## LiRuO3 (R3c, No. 161), (11-20) facet, d_slab = 5.0 Å
r²SCAN results
remark: doubtful: it includes the strain energy of another functional's geometry
surface formation energy: 1.3 J/m²

## Zr4AgZn (P4/mmm), (110) surface, 4.6 Å film
HISS+SOC results
calculated band gap: 0.0 eV

## Pd8Cd3Ga (P1, No. 1)
optPBE-vdW results
remark: doubtful: it includes the strain energy of another functional's geometry
mixing energy relative to Pd2Cd and Pd2Ga in the C2/m structure: 2.104 meV atom⁻¹

## Ga6NSb3As2 (Pm, No. 6)
GGA-PBEsol results
ΔHf: -0.1 eV/atom

## Ba9In4N (P-1, No. 2), neutral v_Ba (3-fold site), 28-atom supercell, referenced to the pure elements
r²SCAN results
formation energy E_f: 1.6 eV

## BaMgF4 (Cmcm, No. 63)
HSE results
mean atomic volume: 15 A^3/atom
measured: BaMgF4 (Cmc21): volume 14.53 Å³/atom (250 K, diffraction)

## Ge6SSeTe4 (P1, No. 1), neutral v_Ge (next to 1 S and 5 Te), 24-atom supercell, referenced to the pure elements
r²SCAN+rVV10+SOC results
remark: doubtful: it includes the strain energy of another functional's geometry
formation energy E_f: 0.5 eV

## Fe5O8 (C2/m, No. 12), (100) facet, d_slab = 9.5 Å
GGA-PBEsol results
near-Fermi-level density of states (DOS, window half-width ≈ 0.2 eV): 0.651 states/eV per atom
spin polarisation of the electronic states near the Fermi level: -57.87 %
maximum spin magnetic moment on a single atom: 3.590 μ_B

## Sr2Au4ZnGe3 (P-4m2), neutral Ge vacancy (5-fold site), 30-atom cell
GGA-PBEsol results
near-Fermi-level density of states (DOS, window half-width ≈ 0.4 eV): 0.410 states/eV per atom

## Sr2PbSnO6 (P21/c, No. 14), (010) facet, d_slab = 8.8 Å
MACE-MPA-0+D3(BJ) (machine-learned potential) results
surface formation energy: 1.2 J/m²

## Sc3PdCu8 (P3m1, No. 156), neutral Pd_Cu (site 1 of 4), 36-atom supercell, referenced to the pure elements
GGA-PBEsol results
formation energy E_f: -0.8 eV

## Mg3Zn5S5Se3 (Pm), As substituting for Se (site 3 of 3), 1 in 6
GGA-PBEsol results
remark: doubtful: the moment doesn't fit the electron count, so bands are partly filled on this k-mesh
net magnetic moment of the simulation cell (spin only): 0.556 μ_B
maximum spin magnetic moment on a single atom: 0.154 μ_B